{"formula": "H2CdO2", "sg": "P-3m1", "xc": "LDA", "calculated smallest direct gap [eV]": 1.947}
{"formula": "trigonal BaAg2S2", "sg": "#164", "xc": "PBE0", "calculated smallest direct gap [eV]": 2.732}
{"formula": "trigonal Sc2GaN3", "sg": "#164", "xc": "GW (G₀W₀@LDA)", "calculated smallest direct gap [eV]": 3.158}
{"formula": "Hf2ZrTiS8", "sg": "P-42m", "case": "at 7.5 GPa", "xc": "PBE", "calculated smallest direct gap [eV]": 0.644}
{"formula": "trigonal BaLi2S2", "sg": "#164", "xc": "PBE0", "calculated smallest direct gap [eV]": 4.798}
{"formula": "trigonal ScGe2SbTe5", "sg": "#156", "case": "under uniaxial strain of +1% in the [11-20] direction, other dimensions fixed", "xc": "PBE+D2", "calculated smallest direct gap [eV]": 0.383}
{"formula": "orthorhombic HfTi3O8", "sg": "#65", "case": "+3% biaxial (100) strain at constant perpendicular cell length", "xc": "PBEsol", "calculated smallest direct gap [eV]": 1.999}
{"formula": "orthorhombic LuGaPAs", "sg": "#25", "xc": "PBE0@PBE", "calculated smallest direct gap [eV]": 2.166}
{"formula": "WMoSe4", "case": "sheet, -0.8% biaxial strain in its plane", "xc": "PBE", "calculated smallest direct gap [eV]": 1.513}
{"formula": "tetragonal Pb2SnTiO6", "sg": "#99", "xc": "GW (G₀W₀@PBE)", "calculated smallest direct gap [eV]": 3.807}
{"formula": "trigonal Ga2AlN3", "sg": "#156", "case": "P3m1-ordered, unlike-pair fraction 33%", "expt.": "Ga2AlN3 (alloy, P63mc): band gap 4.09 eV (film, photoluminescence peak)", "xc": "PBE+D3", "calculated smallest direct gap [eV]": 2.495}
{"formula": "triclinic KMoS2", "sg": "#2", "case": "uniaxial strain ∥ [100]: -2%", "xc": "PBE", "calculated smallest direct gap [eV]": 0.897}